RuCoPbO6 in P312, neutral interstitial H atom, simulation box of 27 atoms
functional: DFT (PBEsol)
density of states within about 0.4 eV of the Fermi energy: 0.511 states/eV per atom
spin polarisation of the electronic states near the Fermi level: 7.09 %
total magnetic moment per cell: 3.729 Bohr magnetons
highest spin moment of any atom: 0.637 Bohr magnetons

Rb2NaMnO4 in P2_1/m, (010)-oriented surface, thickness t = 5.9 Å
functional: HSEsol
ionization potential (IP): 4.79 eV

Pb2SeTe in I41/amd, (101) surface, 11.2 Å film
functional: HSE06 hybrid DFT
computed Eg^dir: 1.271 eV
experiment: bulk PbSe0.5Te0.5 (alloy, Fm-3m): band gap 0.3 eV (300 K, optical gap)

AgSn in I4/m, (110)-oriented surface, thickness t = 15.0 Å
functional: DFT (PBEsol)
surface energy γ: 0.51 J m⁻²

Nb4WSe10 in Cm
functional: r2SCAN meta-GGA
density of states within about 0.4 eV of the Fermi energy: 0.590 states/eV per atom

Rb2LiLuCl6 in Fm-3m, Se dopant on a Cl site, Se doping level: 16.7%
functional: DFT-LDA
total magnetic moment per cell: 1 Bohr magnetons
highest spin moment of any atom: 0.341 Bohr magnetons

Mo4As5P in Cm
functional: r2SCAN meta-GGA
V/N: 17.0 A^3/atom

Ta2NbWS8 in Pmm2, neutral Ta vacancy (site 2 of 2), 24-atom cell, from the pure elements
functional: optB88-vdW
remark: doubtful: it includes the strain energy of another functional's geometry
defect formation energy: 5.23 eV

Ca2YCu4Ge4 in C2/m, Hf dopant on a Ca site, 1/6 substitution
functional: r2SCAN meta-GGA
substitutional energy: -0.33 eV

CaMnFeSi2 in I-4m2, (100)-oriented surface, thickness t = 5.8 Å
functional: DFT (PBEsol)
magnetization M: 0.77 μ_B/atom

BaHg2 in Imma, (110) surface, 8.6 Å film
functional: BEEF-vdW
density of states within about 0.2 eV of the Fermi energy: 0.932 states/eV per atom

Zr2PdAu3 in P4mm, neutral antisite Zr on the Au sublattice (next to 5 Au and 5 Zr), 24-atom supercell, referenced to the pure elements
functional: HSE06 hybrid DFT
remark: doubtful: it includes the strain energy of another functional's geometry
defect formation energy: 2.40 eV